Compound, Symmetry, System, Theory, Remark, Result, observed
SiS₂, -, "two-dimensional crystal, double layer, interlayer rotation 180°, S over a subsurface S site", DFT-LDA, -, VBM depth below vacuum 6.59 eV, -
Cu₃Ti₂, P4/nmm, -, vdW-DF2, -, calculated E_gap 0.00 eV, -
Zr₂Hf₂CN₂, P2, "m/n superlattice, m = 2, n = 2", rev-vdW-DF2, -, "near-Fermi-level density of states (DOS, window half-width ≈ 0.4 eV) 0.494 states/eV per atom", -
GaInCdZnAg₂, Pm, "m/n superlattice, m = 2, n = 2", hybrid DFT (HSE06), "doubtful: the cells may differ in a second way, such as a distortion that only some of them made, so their differences needn't come from the stated change", "near-Fermi-level density of states (DOS, window half-width ≈ 0.4 eV) 0.216 states/eV per atom", -
Hf₆CN, P312, -, DFT (r2SCAN), -, "near-Fermi-level density of states (DOS, window half-width ≈ 0.4 eV) 0.598 states/eV per atom", -
NiMnZr₈, C2/m, "m/n superlattice, m = 1, n = 1", BEEF-vdW, -, E_form -0.08 eV per atom, -
ZnSiSbAs, C2, 3 + 3 superlattice, DFT (r2SCAN), -, harmonic average of the effective mass of holes over crystal directions 0.245 m0, -
PbZnSe2, -, sheet, DFT (PBEsol), doubtful, electron affinity 2.68 eV, -
GaZnPd₄Zr₂, P-6m2, "m/n superlattice, m = 2, n = 2", PET-OMAD-S (machine-learned potential), -, bulk modulus 146 GPa, -
CuLiBa₂As₂, C2/m, "m/n superlattice, m = 1, n = 1", DFT (r2SCAN), -, E_form -0.95 eV per atom, -
IrCu₃, P6₃/mmc, -, rev-vdW-DF2, -, calculated E_gap 0.00 eV, -
chalcopyrite SnZnAs₂, I-42d, -, DFT (PBEsol), -, E_form -0.15 eV per atom, formation enthalpy -58.6 kJ/mol
CrTi₂, I4/mmm, -, r2SCAN+SOC, -, calculated E_gap 0.00 eV, -
FeMnB, P4/mbm, "m/n superlattice, m = 1, n = 1", v2-sregTM, -, "near-Fermi-level density of states (DOS, window half-width ≈ 0.4 eV) 0.876 states/eV per atom; degree of spin polarisation around EF 5.93 %; maximum atom-resolved spin moment 1.471 μB", -
β-W-type InNb₃, -, -, DFT (r2SCAN), -, ρ 8.754 g cm⁻³; mean nearest-neighbor separation 2.731 angstrom; a-axis lattice constant 5.305 angstrom; mean In–neighbor distance (12 nearest neighbors) 2.966 angstrom, a = 5.303 Å (A15)
Ti3Au, P4/mmm, -, PET-OMat-S (machine-learned potential), -, E_form -0.26 eV per atom, -
AmOCl, P4/nmm, -, DFT (PBEsol), doubtful, "near-Fermi-level density of states (DOS, window half-width ≈ 0.4 eV) 1.446 states/eV per atom; degree of spin polarisation around EF 100 %", -
SnPbTeSe, Cm, -, r2SCAN+rVV10, -, E_form -0.43 eV per atom, -
antiperovskite Y₃AlC, -, -, r2SCAN+D3(BJ)-ATM, -, mean atomic volume 23.1 Å³/atom, -
FrKAu2Te2, P-3m1, -, PET-MAD-S 1.6 (machine-learned potential), -, E_form -0.74 eV per atom, -
ZnMnZr₂, P4/mmm, -, DFT (PBEsol), -, calculated E_gap 0.00 eV, -
ordered Hf₀.₅Ti₀.₅Pd₃, P4/mmm, "m/n superlattice, m = 2, n = 2", r2SCAN+SOC, -, "near-Fermi-level density of states (DOS, window half-width ≈ 0.4 eV) 0.619 states/eV per atom", -
RuV₅, Cmmm, -, DFT (r2SCAN), -, "near-Fermi-level density of states (DOS, window half-width ≈ 0.4 eV) 1.012 states/eV per atom", -
AlAg, P-3m1, 2 + 2 superlattice, PET-MAD-S 1.6 (machine-learned potential), -, mean atomic volume 16.6 Å³/atom, AlAg (R-3m): volume 17.18 Å³/atom (diffraction)